DFT results

PET-OMat-S (machine-learned potential) gives the lutetium barium copper oxide LuBa₂Cu₃O₆ (No. 123) ((110) plane strained biaxially by +2%) a volume of 15.5 Å³ per atom. Measurements on unstrained LuBa2Cu3O6 (P4/mmm) find a volume of 14.55 Å³/atom (diffraction).
PET-OMAD-S (machine-learned potential) predicts that ordered Hg₀.₄Zn₀.₆S₀.₈Se₀.₂ (No. 160) (remark: without LO-TO splitting) has a highest zone-center phonon of 329 cm⁻¹.
PBEsol predicts that ordered Mg₀.₂Zn₀.₈O (No. 12) (uniaxial [001] strain of +0.75%) has a volume of 9.7 Å³ per atom.
HSE06@PBE gives ZnAl2Se4 (I-4) (-1% uniaxial strain along [001]) a theoretical smallest direct gap of 3.028 eV. Experimentally, unstrained ZnAl2Se4 (I-4) has a band gap of 3.52 eV (13 K, optical energy gap).